Computed values

Pt2Pd3Si4 [P3m1, No. 156]; HISS; atomic volume 16 Å³ per atom
Fe2P-type Pd2Ge; r2SCAN+rVV10; atomic volume 15 Å³ per atom
LaFe2Ga [P6_3/mmc, No. 194], on the lattice of LaFe2Si; r2SCAN; mean nearest-neighbor separation 2.541 Å; Ga-site bond length averaged over the 6 nearest neighbours 2.397 Å
V2GaSi [P6_3/mmc, No. 194]; PBEsol; formation energy from the elements 0.0 eV/atom
NiSbSn [R-3m, No. 166], -1% biaxial strain in the (0001) plane; PBEsol; density of states within about 0.2 eV of the Fermi energy 0.536 states/eV per atom; E_strained − E_unstrained 0.379 meV atom⁻¹; mean in-plane stress (negative in compression) -0.314 GPa
La2NiSnO6 [P4/mmm, No. 123]; PET-OMat-S (machine-learned potential); atomic volume 13 Å³ per atom
Zr3GeP [P-1, No. 2]; PET-OMAD-S (machine-learned potential); atomic volume 20 Å³ per atom
Mg2V3O8 [C2/m], -3% biaxial strain in the (001) plane; PBEsol; atomic volume 10 Å³ per atom
Mo4CuPt2Ni [Amm2, No. 38]; MACE-MPA-0 (machine-learned potential) (remark: without LO-TO splitting); maximum zone-center phonon frequency (no LO-TO splitting) 212 cm-1
Cu3Au-type TiIr3, at 4 GPa; MS-B86bl; atomic volume 14 Å³ per atom [experiment: TiIr3 (Pm-3m) at ambient pressure: volume 14.21 Å³/atom (diffraction)]
Fe3Ir [Immm, No. 71]; TM (remark: doubtful: it includes the strain energy of another functional's geometry); formation energy from the elements 0.0 eV/atom
alpha-cesium lead iodide [Pm-3m, No. 221]; LDA; average electron effective mass 0.12 m₀
V3IrN [Pm-3m]; PBEsol; D_calc 10.27 g cm⁻³; mean nearest-neighbor separation 2.096 Å; lattice parameter a 3.872 Å; Ir-site bond length averaged over the 12 nearest neighbours 2.738 Å
Ba3GeO [Pnma, No. 62], +1.2% shear strain between [001] and [100]; HSE06; calculated direct band gap 0.704 eV [experiment: Ba3GeO (Pnma): optical gap 0.58 eV (at an unstated temperature, by diffuse reflectance, on a polycrystal)]
C16H22O8 [P-1, No. 2], at 3 GPa; r2SCAN+D3(BJ); min. optical phonon freq. at Γ (imag. as negative) 73.37 cm-1
ordered AuBr0.5I0.5, sheet; PBEsol (remark: doubtful); valence band maximum below the vacuum level 5.8 eV